DFT results

compound, symmetry, case, method, calculated band gap [eV], expt.
PuNi5, P6/mmm, +0.5% biaxial strain in the (0001) plane, DFT-LDA, 0.00, -
Al4 Co1 Pt1 Ru2, No. 99, -, HSE03, 0.00, -
Ag1 Al5 Ni1 Rh1, No. 156, at 4 GPa, r2SCAN meta-GGA, 0.00, -
C6H18B3Cl6N3Pb3, R3c, -, DD-RSH-CAM, 5.89, -
Pt3 S8 Sn1, No. 12, "(100) in-plane biaxial strain of +2.4%, no out-of-plane cell relaxation", r²SCAN+rVV10, 0.90, -
Ba4 Hf3 Se10, No. 139, -, evGW@r²SCAN, 1.04, -
hexagonal delafossite YCuO2, -, (0001)-plane biaxial strain: -3%, evGW0@r²SCAN, 4.10, unstrained YCuO2 (phase not stated): optical gap = 3.5 eV
cubic NaTaO3, Pm-3m, -, B3LYP, 4.05, "NaTaO3 (perovskite, Pnma): band gap = 4.0 eV (approximate)"
Ag10 Hf1 Ti1, No. 139, +0.5% axial strain in the [001] direction, r2SCAN meta-GGA, 0.00, -
Al2 Ru1, No. 225, using the PtAl2 cell parameters, PBEsol+DMFT, 0.00, "unstrained Al2 Ru1 (Fddd): band gap = 0.3 eV (polycrystal, 95% dense, Arrhenius fit of resistivity above 500 K)"
Hg1 Pb1 Se1, No. 156, using the HgSnSe cell parameters, HSE06 hybrid DFT, 0.00, -
Ni3 Pt5, No. 119, -, HSEsol, 0.00, -
Ga1 Pt3 Y4, No. 25, (001)-plane biaxial strain: -1%, HSE06 hybrid DFT, 0.00, -
Al1 Ga1 Te2, No. 8, (001)-plane biaxial strain: -1.5%, r²SCAN+D3(BJ), 1.08, -
Ca1 Co1 In1, No. 62, -, HSE06 hybrid DFT, 0.00, -
Pb7 Se8 Sn1, No. 225, -, GW (G₀W₀@r²SCAN), 0.17, -